{"formula": "Ag4MoTeO8", "sg": "F-43m", "xc": "r2SCAN meta-GGA", "formation energy [eV per atom]": -0.95}
{"formula": "Cu2Zn2VW3O16", "sg": "P2", "xc": "r2SCAN meta-GGA", "formation energy [eV per atom]": -1.91}
{"formula": "PrPd2Ga2", "sg": "P4/nmm", "xc": "r2SCAN meta-GGA", "formation energy [eV per atom]": -0.85}
{"formula": "Ta5GeB2", "sg": "I4/mcm", "xc": "r2SCAN meta-GGA", "formation energy [eV per atom]": -0.66}
{"formula": "Ni3CrO4(SO4)2", "sg": "P-1", "xc": "r²SCAN+rVV10", "formation energy [eV per atom]": -1.53}
{"formula": "Mg7Cu8CdP8", "sg": "P-4m2", "xc": "r2SCAN meta-GGA", "formation energy [eV per atom]": -0.33}
{"formula": "HfPt5Si", "sg": "P4/mmm", "xc": "r2SCAN meta-GGA", "formation energy [eV per atom]": -1.04}
{"formula": "SrCa14Eu(O2)16", "sg": "Cm", "xc": "r2SCAN meta-GGA", "formation energy [eV per atom]": -2.07}
{"formula": "LiCdInS3", "sg": "Cm", "xc": "HSE06+D3", "formation energy [eV per atom]": -0.86}
{"formula": "CuAl3O6", "sg": "Cm", "xc": "r2SCAN meta-GGA", "formation energy [eV per atom]": -2.57}
{"formula": "LuSbO3", "sg": "Pnma", "xc": "r2SCAN meta-GGA", "formation energy [eV per atom]": -2.52}
{"formula": "Ge3Ir2Te3", "sg": "R-3", "xc": "r2SCAN meta-GGA", "formation energy [eV per atom]": -0.40}
{"formula": "Bi2ThO4Te", "sg": "P4/mmm", "xc": "r²SCAN+rVV10", "formation energy [eV per atom]": -2.20}
{"formula": "Rh6RuTe8", "sg": "P-3m1", "xc": "r²SCAN+rVV10", "formation energy [eV per atom]": -0.33}
{"formula": "KSr9Cu9P9", "sg": "R3m", "xc": "r²SCAN+rVV10", "formation energy [eV per atom]": -0.90}
{"formula": "RbCoSe2", "sg": "C2/c", "xc": "r²SCAN+rVV10", "formation energy [eV per atom]": -0.72}
{"formula": "FeTaO4 (iron(III) tantalate)", "sg": "I41md", "xc": "r²SCANh", "formation energy [eV per atom]": -2.57}
{"formula": "ordered W0.5Mo0.5Se2", "sg": "Pm", "xc": "r²SCAN+rVV10", "formation energy [eV per atom]": -0.69}
{"formula": "Ti2TaSi2", "sg": "P4/mbm", "xc": "r2SCAN meta-GGA", "formation energy [eV per atom]": -0.79}
{"formula": "TlCuZn10S12", "sg": "P3", "xc": "r²SCANh", "formation energy [eV per atom]": -0.90}
{"formula": "antiferroelectric orthorhombic lead hafnate", "xc": "r2SCAN meta-GGA", "formation energy [eV per atom]": -2.78}
{"formula": "Hf3Cu2Ag", "sg": "P4/nmm", "xc": "r2SCAN meta-GGA", "formation energy [eV per atom]": -0.07}
{"formula": "Ti2GeSi2Te", "sg": "P4mm", "xc": "r2SCAN meta-GGA", "formation energy [eV per atom]": -0.52}
{"formula": "Cd8GeSi3O16", "sg": "C222", "xc": "HSE06 hybrid DFT", "formation energy [eV per atom]": -1.78}
{"formula": "LiZr2TaC2S2", "sg": "R-3m", "xc": "r2SCAN meta-GGA", "formation energy [eV per atom]": -1.34}
{"formula": "monoclinic bismuth oxide", "xc": "DFT (PBEsol)", "formation energy [eV per atom]": -1.25, "measured": "formation enthalpy -577 kJ/mol (298 K)"}
{"formula": "CaScSb", "sg": "P4/nmm", "xc": "DFT (PBEsol)", "formation energy [eV per atom]": -0.85}
{"formula": "Cs2LiAlAs2", "sg": "Ibam", "xc": "HSE06+D3", "formation energy [eV per atom]": -0.79}
{"formula": "MgScTi2CN3", "sg": "R3m", "xc": "r2SCAN meta-GGA", "formation energy [eV per atom]": -1.48}
{"formula": "orthorhombic silver sulfate", "sg": "Fddd", "xc": "HSE06 hybrid DFT", "formation energy [eV per atom]": -0.95, "measured": "formation enthalpy -716 kJ/mol, or -1.06 eV/atom (298.15 K, evaluated thermochemical table)"}
{"formula": "TaSe3 (tantalum triselenide)", "sg": "P21/m", "xc": "r²SCAN+D4", "formation energy [eV per atom]": -0.76}
{"formula": "Ti16Ge8O47Te", "sg": "P1", "xc": "HSEsol", "formation energy [eV per atom]": -2.63}